Simulation summary

B2 VRu in Pm-3m was studied in DFT-PBEsol (remark: doubtful; without LO-TO splitting), where its ω_max(Γ) equals 91 cm⁻¹. Within DFT (r2SCAN), AuCuHgGeS4 in I-4 (on the lattice of AuCuHgSiS4) (remark: doubtful: the gap is so narrow that the bands may be crossed or inverted) is found to have a calculated minimum direct band gap of 0.029 eV. orthorhombic CaLaRhCo in Amm2 was studied in DFT-PBEsol, where its net magnetization equals 0.18 μ_B/atom. tetragonal La2PdZnAs2O2 in P-4m2 (biaxially strained by +2.4% in the (110) plane) was studied in DFT-PBEsol (remark: without LO-TO splitting), where its ω_max(Γ) equals 438 cm⁻¹. monoclinic Pt6CdAg3 in Pm was studied in DFT (r2SCAN), where its electronic density of states near the Fermi level (within about 0.2 eV) equals 0.554 states/eV per atom. Within hybrid DFT (HSE06), orthorhombic ordered BeTe0.5Se0.5 in Cmmm is found to have a calculated band gap of 3.13 eV. hexagonal SrPtO3 in P6_3mc (using the SrNiO3 cell parameters) was studied in hybrid DFT (HSE06) (remark: without LO-TO splitting), where its ω_max(Γ) equals 711 cm⁻¹. tetragonal GaIn2As2Sb in I-4m2 was studied in DFT (LDA), where its formation energy per atom equals -0.16 eV atom⁻¹. Within DFT-PBEsol, monoclinic BaCO3 in P2_1/m is found to have a ⟨ε∞⟩ of 2.849 and an isotropically averaged refractive index n(λ → ∞) of 1.688. Experimentally, BaCO3 (Pnma) has a refractive index of 1.6 (pigment). Within DFT (LDA), cubic SrAl2Y in Fm-3m is found to have a stiffness matrix element C44 of 56.76 GPa, a Hill-averaged Poisson ratio of 0.246, a polycrystalline longitudinal sound velocity of 4.928 km s⁻¹, an aggregate shear-wave velocity VS of 2.859 km s⁻¹ and a θD from elastic constants of 324.1 K. Within DFT-PBEsol, orthorhombic V3NbC2N2 in Pmm2 (remark: without LO-TO splitting) is found to have an ω_max(Γ) of 627 cm⁻¹. Within DFT (r2SCAN), tetragonal Sr2ZnTe2F2 in P-4m2 (remark: without LO-TO splitting) is found to have an ω_max(Γ) of 279 cm⁻¹. Within DFT-PBEsol, monoclinic Ag2VPO6 in C2/m (pressure: 4 GPa) is found to have a ⟨ε∞⟩ of 5.495 and an isotropically averaged refractive index n(λ → ∞) of 2.344. Within WC, orthorhombic K2NaLiZn2Te4 in C222 is found to have a volume of 28.6 Å³ per atom. Y2InSbO7 in Ama2 (on the lattice of Y2InBiO7) was studied in DFT (r2SCAN) (remark: without LO-TO splitting), where its ω_max(Γ) equals 761 cm⁻¹. hexagonal KAgF2 in P6_3/mmc (biaxially strained by -3% in the (11-20) plane) was studied in DFT-PBEsol, where its strain energy per atom equals 5.455 meV/atom and its mean in-plane normal stress in the tension-positive convention equals -1.806 GPa. Within DFT (LDA), pyrochlore In2Si2O7 is found to have a volume of 9.4 Å³ per atom. Experimentally, In2Si2O7 (C2/m) has a volume of 11.89 Å³/atom (300 K, diffraction). rhombohedral RbLi2AsBr6 in R-3 was studied in DFT-PBEsol, where its volume equals 31.5 Å³ per atom. Within optB88-vdW, orthorhombic Y2Ir2In in Immm (biaxially strained by -3% in the (100) plane) is found to have an electronic density of states near the Fermi level (within about 0.2 eV) of 0.692 states/eV per atom. monoclinic ordered MoS1.75Se0.25 in Cm was studied in rVV10, where its bulk modulus B0 equals 56 GPa. Within r2SCANh+SOC, RbPbI3 in Pnma is found to have a calculated band gap of 2.55 eV. Within hybrid DFT (HSE06), Ca2ScAg3 in P4/mmm (remark: without LO-TO splitting) is found to have an ω_max(Γ) of 173 cm⁻¹. Within DFT (r2SCAN), Pb4GeCSn2 in R3m is found to have an electronic density of states near the Fermi level (within about 0.4 eV) of 0.312 states/eV per atom and a highest phonon frequency at q = 0 for the cell used in the calculation of 601.6 cm⁻¹. monoclinic MgBe2Se3 in Cc was studied in optB86b-vdW, where its hole effective mass (harmonic mean over directions) equals 0.469 mₑ.